Calculated properties

bare TiN(100) slab, inhibitor layer of trimethoxy(phenyl)silane (bound by SiPh(OMe)3 → SiC8H11O2* + CH3O*), 1.78 nm² cell; r2SCAN+rVV10 (remark: this method missed its lab check on layers' densities and losses); reaction energy per added molecule (from 0 to 0.6 per nm²): -2.19 eV
EI fragmentation Zn(CF$_{3}$)$_{2}$ + e⁻ → [CF$_{3}$]⁺ + Zn(CF$_{3}$) + 2e⁻ (gas phase); ωB97M-V//ωB97X-D3(BJ) (remark: not checked against measurements); thermochemical threshold energy at 0 K: 12.02 eV
H_i near the a-Al$_{2}$O$_{3}$/a-InGaZnO$_{4}$ interface, 0.4 Å into the amorphous InGaZnO4 from interface 2, bonded to 1 O at charge +1, bonded to 1 In at charge -1; TASK (remark: one site in one model; shallow levels aren't counted); stable charge across the gap of amorphous InGaZnO4: 1 e
hydrogenated amorphous silicon carbonitride (SiCN:H) with 21% H (modelled as Si46N32C26H28), one Kr atom; rev-vdW-DF2 on r2SCAN+rVV10 geometries (remark: not checked against measurements; the glass is a bond-switching model; in some cells counted from a lower form of the glass); barrier to diffusion (highest point of the easiest path through the glass, relative to the lowest site, median over 5 cells): 3.13 eV
hydrogen-passivated Si$_{0.5}$Ge$_{0.5}$(100)-2×1 surface (one H on each dimer atom), C atom (in C2H6Al; bonded to 3 H and Al; one of 2 alike) of reacted AlMe3 (split into C2H6Al (on Ge) and CH3 (on Si)), coverage 0.82 per nm²; HSE06 ΔSCF on r2SCAN+rVV10 geometries (remark: not checked against measurements; one random arrangement of the alloy; other products may be lower); core-level C 1s binding-energy shift (relative to C bonded to 3 H and Al in gaseous AlMe3): -1.36 eV
a-InGaZnO$_{4}$ (low density, 4.75 g/cc), O atom (bonded to 2 In and 2 Zn; 3.25 Å from the defect) at interstitial H (charge +1; as a hydroxyl; nearest metals Zn at 2.5 Å, In at 2.6 Å, Zn at 2.6 Å, In at 2.8 Å and In at 3.0 Å); HSE06 on r2SCAN geometries (remark: such values missed their lab check; a learned potential made the glass); quadrupole coupling C_Q of ¹⁷O: 3.12 MHz
gas-phase reaction Li(iPrCp) → Li + iPrCp; PBE0-D3(BJ) (remark: not checked against measurements); bond dissociation enthalpy at 298 K: 332.6 kJ/mol; reaction entropy at 298 K and 1 bar: 136 J/(mol K)
a-HfO$_{2}$ (6.7 OH/nm²), HfCl4 adsorbed on a full inhibitor layer of acetic acid (bound by AcOH + OH* → C2H3O2* + H2O; 6.7 per nm²), less one molecule per cell,, 1.19 nm² cell, gas at 10 Pa; transition-state theory on rev-vdW-DF2//r2SCAN+rVV10 (remark: not checked against measurements; one patch of a glass that a learned potential made; with estimated vibrations); log10 of the equilibrium fractional coverage by the intact molecule, ignoring reactions (250 °C): -0.9
reaction MoO(PhEt)* → MoO* + PhEt* on Mo(110), PhEt: ethylbenzene; rev-vdW-DF2 (remark: this method missed its lab check; the saddle has no imaginary mode on a rigid slab); activation barrier from the adsorbed reactant: 0.66 eV
missing Ir atom in the fcc Ir(311) surface, in a larger cell of 165 sites, ideal cut; RPBE (remark: not checked against measurements); formation energy (against the bulk): 0.54 eV
clean W(110), Mo atom (bonded to 5 Cl, and to 2 W of the surface) of intact adsorbed MoCl5, coverage 0.88 per nm²; r2SCAN on r2SCAN+rVV10 geometries (remark: may be in another magnetic state; at best metastable, as a reacted form is lower); Bader charge of Mo (ground state): 1.13 e; Bader charge of Mo (with the core hole, counting its charge): 0.73 e; adsorbate's gain of Bader electrons with the core hole (which overstates the charge transfer): 1.21
amorphous WO$_{3}$ with an OH density of 4.1 nm⁻², as a model of native W oxide, reaction MoO2(acac)2 → MoO2(acac)* + acac* (MoO2(acac)2 = bis(acetylacetonato)dioxomolybdenum), 1.46 nm² cell, gas at 10 Pa; transition-state theory on HSE06-D3(BJ)//r2SCAN+rVV10 (remark: r2SCAN+rVV10 missed its lab check on sticking probabilities; from a constrained structure, not a true saddle; one patch of a glass that a learned potential made; with estimated vibrations); log10 of the net rate per site in s⁻¹, ignoring competing reactions (150 °C): -13.3; log10 of the net rate per site in s⁻¹, ignoring competing reactions (250 °C): -10.6; log10 of the net rate per site in s⁻¹, ignoring competing reactions (350 °C): -9.6; log10 of the net rate per site in s⁻¹, ignoring competing reactions (450 °C): -8.9
the gas-phase ligand exchange Zn(CH3)2 + SiH3N(CH3)2 → Zn(N(CH3)2)(CH3) + SiH3CH3; transition-state theory with Eckart tunneling on ωB97M-V//ωB97X-D3(BJ) (remark: not checked against measurements); log10 of the rate constant in cm³ molecule⁻¹ s⁻¹ (100 °C, high-pressure limit): -27.1; log10 of the rate constant in cm³ molecule⁻¹ s⁻¹ (200 °C, high-pressure limit): -24.6; log10 of the rate constant in cm³ molecule⁻¹ s⁻¹ (300 °C, high-pressure limit): -22.9; log10 of the rate constant in cm³ molecule⁻¹ s⁻¹ (400 °C, high-pressure limit): -21.7
neutral Fe atom interacting with a neutral Co atom in vacuum, lowest electronic state found, spin-unrestricted; scalar-relativistic MP2 (remark: unlike r2SCAN's); net number of unpaired spins (0.5 Å apart): 5; net number of unpaired spins (1.3 Å apart): 1; net number of unpaired spins (1.4 Å apart): 1; net number of unpaired spins (2 Å apart): 5
CsCl-type RuAl(110) with one surface Ru vacancy per cell, 101 Å² surface cell; LAK + Boltzmann transport (remark: the same calculation in r2SCAN missed its lab check on pure metals); diffuseness 1 - p of electron scattering (share of drift momentum lost, 0 if specular): 0.657; added resistivity times thickness per surface of a thick film (averaged over current directions): 7.19 μΩ cm nm; added resistivity times thickness per surface of a thick film (current along [001]): 3.06 μΩ cm nm; added resistivity times thickness per surface of a thick film (current along [1-10]): 11.33 μΩ cm nm; diffuse-scattering cross-section per defect: 25.1 Å²; rise in resistivity times thickness over the clean surface's, scaled to one defect per nm²: 2.74 μΩ cm nm
polar orthorhombic (Pca21) Hf$_{0.5}$Zr$_{0.5}$O$_{2}$ with Ce on 6.25% of the cation sites, (111) film at -2% biaxial strain, one quasi-random Hf15Zr15Ce2O64 cell, lowest unconstrained path found for polarization reversal in 32 formula units; r2SCAN+rVV10 (remark: not checked against measurements); switching barrier: 26.9 meV per formula unit
A15 Mo3Sn (Pm-3n); DFT (r2SCAN); lattice constant a: 5.0933 Å; vs measured: a = 5.094 Å
Sr in place of Hf paired with a vacancy of O at the 180° domain wall on (100) in polar orthorhombic (Pca21) HfO2, with the tetragonal pattern reversed and the polar layers in register, charge 0, defect at (0, 0, 0) and (0.25, -0.25, 0.25) of the non-polar parent's cell, 3-fold O site, one defect per 51 Å² of wall; PBEsol on r2SCAN+rVV10 geometries (remark: not checked against measurements); size of its energy difference between the two domains: 0.010 eV
neutral Mg atom interacting with a neutral Cr atom in vacuum, lowest electronic state found, the interaction energy over the bare nuclei's repulsion; scalar-relativistic r2SCAN (remark: not checked against measurements); screening function (1.6 Å apart): 0.00265; screening function (1.8 Å apart): 0.00151; screening function (2 Å apart): 0.000752; screening function (2.2 Å apart): 0.000253; screening function (2.4 Å apart): -5.93e-05; screening function (2.6 Å apart): -0.000234
reaction 13 NiSi(s) + Ni(CH2CHCH2)2(g) → 7 Ni2Si(s) + 6 SiC(s) + 5 H2(g); r2SCAN+rVV10//rev-vdW-DF2 (remark: this method missed its lab check, putting depositions too far uphill); electronic reaction energy: -3.60 eV; reaction free energy with each gas at 1 bar (200 °C): -6.38 eV; reaction free energy with each gas at 1 bar (300 °C): -6.77 eV; reaction free energy with each gas at 1 bar (400 °C): -7.15 eV
a-SiO$_{2}$ (4.1 OH/nm²), etch step (*O)2Si(OH)2 + H3PO4(g) → (*O)Si(OH)2(OPO(OH)2) + *OH (H3PO4 breaking the Si-O back bond; once the site has reacted with 1 H2O), at the Si that starts bonded to O at 1.61, O at 1.63, O at 1.63 and O at 1.63 Å, whose 1.63 Å bond breaks, 1.45 nm² cell; r2SCAN+rVV10 (remark: one patch of a glass that a learned potential made; one site of one small amorphous model; the surface is metastable, as it has a lower form); highest occupied level of the slab (before the step, relative to vacuum): -8.05 eV; lowest unoccupied level of the slab (before the step, relative to vacuum): -1.76 eV; change in the cell's outward dipole (at the transition state, from the surface before the step): -0.22 e Å
neutral Be atom interacting with a neutral Pd atom in vacuum, lowest electronic state found; scalar-relativistic r2SCAN; highest occupied orbital energy (0.9 Å apart): -3.87 eV; highest occupied orbital energy (1 Å apart): -4.59 eV; highest occupied orbital energy (1.1 Å apart): -5.15 eV; highest occupied orbital energy (1.2 Å apart): -5.47 eV; highest occupied orbital energy (1.3 Å apart): -5.60 eV; highest occupied orbital energy (1.4 Å apart): -5.61 eV
gaseous HfEt(NMe2)2, name: bis(dimethylamido)(ethyl)hafnium; ωB97M-V without VV10//ωB97X-D3(BJ); dipole moment: 1.04 D
corundum (alumina), Zn at the Al position ($\mathrm{Zn_{Al}}$), charge -1, no free-carrier scattering, 1e20 defects/cm³, averaged over directions; HSE06 (partly with r2SCAN force constants) + T-matrix and Boltzmann transport (remark: the same calculation in r2SCAN missed its lab check on dopants that give free carriers; the defect's scattering is probably a little low); lattice thermal conductivity at 300 K (free paths limited by boundaries to 20 nm): 11.2 W/(m K); lattice thermal conductivity at 300 K (free paths limited by boundaries to 100 nm): 17.5 W/(m K); lattice thermal conductivity at 300 K (free paths limited by boundaries to 1000 nm): 25.2 W/(m K)